First-principles data

Na3Mn2BiO6 (C2), +0.75% biaxial strain in the (001) plane by mBJ -> largest on-site spin moment 3.571 μB
Gd6CoTe2 (P-62m), -2% uniaxial strain along [0001] by HSE (remark: doubtful) -> largest on-site spin moment 7.200 μB
SrMnCl4 (P2/m, monoclinic), spins up-up-down by rev-vdW-DF2 -> largest on-site spin moment 4.444 μB, energy relative to the solution from a ferromagnetic initial guess -0.604 meV per Mn atom
MgFeC2O6 (R-3, rhombohedral) by r²SCAN -> largest on-site spin moment 3.678 μB
Hg4MnSe4Te (I-4) by HSE -> largest on-site spin moment 4.560 μB
TiFeNiAl (F-43m, cubic) by GGA-PBEsol (remark: doubtful) -> largest on-site spin moment 0.104 μB
BaCu3O4 (Cmmm, orthorhombic) by DFT-LDA (remark: doubtful) -> largest on-site spin moment 0.000 μB
nickel(II) pyrovanadate (C2/c, monoclinic) by WC (remark: not the ground state) -> largest on-site spin moment 1.529 μB
Ca2MnBr6 (R-3) by Hartree-Fock -> largest on-site spin moment 4.742 μB
Pt2FeNi2Si2 (C2/m), spins up-up-down by HISS (remark: doubtful: the cells may be in different spin or electronic states, so their differences needn't come from the stated change) -> largest on-site spin moment 2.682 μB, ΔE vs. the FM-start solution -320.2 meV per Fe atom
Li5Fe2Cr5O12 (C2, monoclinic) by PBE+U -> largest on-site spin moment 3.710 μB
MnSeO4 (Cmcm), -0.75% biaxial strain in the (001) plane by HSE -> largest on-site spin moment 4.596 μB; vs measured: unstrained MnSeO4 (α, NiSO4 type, Cmcm): ordered moment = 4.76 μB (for Mn, 5 K, neutron diffraction)
CaReF6 (R-3, rhombohedral), -2.4% uniaxial strain along [0001], other dimensions held by HSE -> largest on-site spin moment 2.698 μB, median photon energy hν for optical transitions 13.70 eV
ordered RePtSe2.5Te1.5 (P3m1, trigonal) by rMS-RPBEl (remark: doubtful) -> largest on-site spin moment 1.775 μB
C5H13Cl3N2Mn (P21) by r²SCAN+D3(BJ) -> largest on-site spin moment 4.268 μB
LaMoO4 (I41/amd, tetragonal) by HISS -> largest on-site spin moment 0.456 μB
Ba2LaIrO6 (C2/m, monoclinic), +0.5% biaxial strain in the (001) plane by HSE -> largest on-site spin moment 1.294 μB
BaRuCoO6 (P-31m, trigonal) by HSE -> largest on-site spin moment 1.386 μB
IrCr2PO8 (Cmmm, orthorhombic) by HSE (remark: doubtful) -> largest on-site spin moment 2.759 μB
LaCrO3 (R-3c), -3% biaxial strain in the (10-10) plane by GGA-PBEsol -> largest on-site spin moment 2.486 μB, E_strain 21.97 meV/atom, mean in-plane stress σ∥ (positive = tensile) -10.52 GPa; vs measured: unstrained LaCrO3 (perovskite, Pnma): ordered moment = 2.8 μB (for Cr)
tetragonal perovskite potassium trifluoromanganate (I4/mcm, tetragonal), -3% uniaxial strain along [001] by r²SCAN (remark: not the ground state) -> largest on-site spin moment 4.195 μB; vs measured: unstrained KMnF3 (Pnma): ordered moment = 4.8 μB (for Mn, 10 K, neutron powder diffraction)
O′3-type Na3SbCo2O6, spins parallel by r²SCAN -> largest on-site spin moment 2.648 μB; vs measured: Na3SbCo2O6 (C2/m): ordered moment = 1.79 μB (for Co, 1.5 K, neutron powder diffraction)
Pb2FeNbO6 (Fm-3m) by r²SCAN (remark: not the ground state) -> largest on-site spin moment 4.137 μB; vs measured: PbFe0.5Nb0.5O3 (alloy, rhombohedral perovskite, R3): ordered moment = 2.55 μB (polycrystal, for Fe, 4.2 K, neutron diffraction)
VHfS4 (I-4), spins alternating (001) planes by HSE12s -> largest on-site spin moment 1.089 μB